CuIn2PSe2 (I-4m2) / vdW-DF2 / atomic volume: 28.9 Å³/atom
SnGeMnTe4 (Cm) / MACE-MPA-0 (machine-learned potential) / atomic volume: 29.2 Å³/atom
CsCdAs (P4/nmm, #129) / HSE06 / atomic volume: 32.4 Å³/atom
Sc<sub>2</sub>GaP (Cmcm, #63), +1% (001) biaxial strain / r2SCAN / atomic volume: 19.7 Å³/atom
AgGe (Cmcm, #63) / PET-OMAD-S (machine-learned potential) / atomic volume: 17.6 Å³/atom
WS (P-6m2) / PET-OMAD-S (machine-learned potential) / atomic volume: 14.1 Å³/atom
zeta′-Au<sub>5</sub>Sn / PET-OMAD-S (machine-learned potential) / atomic volume: 17.8 Å³/atom; vs experiment: volume 17.88 Å³/atom (diffraction)
CH<sub>2</sub>N<sub>4</sub> (P1, #1), P = 4 GPa / HSE06+D3(BJ) / atomic volume: 8.8 Å³/atom
LaY<sub>2</sub>Cu<sub>3</sub>O<sub>6</sub> (C2/m, #12) / PBEsol / atomic volume: 15.9 Å³/atom
LiTaOsSn (F-43m, #216) / r2SCAN / atomic volume: 15.8 Å³/atom
Mg<sub>8</sub>Ir<sub>2</sub>MnCu (P422, #89) / PBEsol (remark: not the ground state) / atomic volume: 18.3 Å³/atom
KRhSe<sub>2</sub> (P-3m1, #164) / r2SCAN / atomic volume: 23.1 Å³/atom
MgW<sub>4</sub>AlC<sub>2</sub> (P-6m2, #187) / LDA / atomic volume: 13.2 Å³/atom
ScPd<sub>5</sub>P (P4/mmm, #123) / HSE12s+SOC / atomic volume: 15.2 Å³/atom
PtZr<sub>3</sub>SSe<sub>7</sub> (P3m1, #156) / r2SCAN+D3(BJ) / atomic volume: 24.1 Å³/atom
CsBi<sub>2</sub>F<sub>7</sub> (Cmmm, #65), P = 2.5 GPa / r2SCAN / atomic volume: 18.8 Å³/atom
Ba<sub>2</sub>SbAs<sub>3</sub>Bi<sub>2</sub> (P1, #1) / PBEsol / atomic volume: 31.3 Å³/atom
Y<sub>4</sub>PAsBi<sub>2</sub> (P2/m, #10) / rev-vdW-DF2 / atomic volume: 27.2 Å³/atom
rhombohedral WS<sub>2</sub>, +3% (0001) biaxial strain / LDA / atomic volume: 17.8 Å³/atom; vs experiment: unstrained WS2 (R3m): volume 17.74 Å³/atom (diffraction)
WC-type ZrS, -1% (10-10) biaxial strain / GFN1-xTB (tight binding) / atomic volume: 19.6 Å³/atom; vs experiment: unstrained ZrS (P4/nmm): volume 19.88 Å³/atom (diffraction)
LaCu<sub>4</sub>In<sub>2</sub> (I4/mmm, #139) / PET-MAD-S 1.6 (machine-learned potential) / atomic volume: 17.7 Å³/atom
Zn<sub>3</sub>CdC<sub>4</sub>N<sub>8</sub> (R-3m, #166) / r2SCAN / atomic volume: 11.3 Å³/atom
beta-WB (Cmcm, #63), uniaxial strain ε = +2.4% along [010] / PBEsol / atomic volume: 10.3 Å³/atom; vs experiment: unstrained WB (I41/amd): volume 10.27 Å³/atom (diffraction)
Ti<sub>2</sub>PSe<sub>2</sub> (C2/m, #12) / HSE06+D3(BJ) / atomic volume: 17.6 Å³/atom
Ca<sub>4</sub>GaP (P4/mmm, #123) / PBEsol / atomic volume: 28.9 Å³/atom
Nb<sub>3</sub>Te<sub>2</sub> (I4/mmm, #139), +2% (001) biaxial strain / HSE06+D3(BJ) / atomic volume: 21.0 Å³/atom
Mg<sub>3</sub>SnS<sub>2</sub>Te<sub>2</sub> (P3m1, #156), P = 6 GPa / HSE06 / atomic volume: 26.4 Å³/atom
BaMg<sub>2</sub>Bi<sub>2</sub>O<sub>8</sub> (R-3, #148) / PET-OMat-S+D3(BJ) (machine-learned potential) / atomic volume: 14.8 Å³/atom
Ca<sub>3</sub>AlO (Pm-3m, #221) / PBEsol / atomic volume: 21.9 Å³/atom
SrNiAuZn (R3m, #160) / LDA / atomic volume: 20.2 Å³/atom
BeZn2Se3 (Imm2) / r2SCAN / atomic volume: 20.8 Å³/atom
K<sub>3</sub>TaSeTe<sub>3</sub> (R3m, #160), uniaxial strain ε = +0.8% along [1-100] / HSE06 / atomic volume: 38.7 Å³/atom